Benchmark for HfFe2 (Fd-3m)

Net moment
- experiment: 0.973 μB (saturation moment per atom, MgCu2 type)
- calculated, PW91: 0.989 μB/atom
- calculated, PBEsol+SOC: 0.996 μB/atom
- calculated, HSE: 1.309 μB/atom
- calculated, HISS: 1.32 μB/atom
- calculated, RPBE: 1.049 μB/atom
- calculated, MS-B86bl: 1.129 μB/atom
- calculated, DFT-LDA: 0.842 μB/atom
- calculated, revPBE: 1.115 μB/atom
- calculated, GGA-PBEsol: 1.01 μB/atom
- calculated, r²SCAN-L: 1.118 μB/atom
- calculated, GGA-PBE: 0.997 μB/atom
- calculated, r²SCAN: 1.215 μB/atom
- calculated, r²SCAN+SOC: 1.167 μB/atom
- calculated, WC: 0.983 μB/atom

Lattice constant a
- experiment: 7.02 Å
- experiment: 7.028 Å (C15, 298 K)
- calculated, GGA-PBEsol: 6.883 Å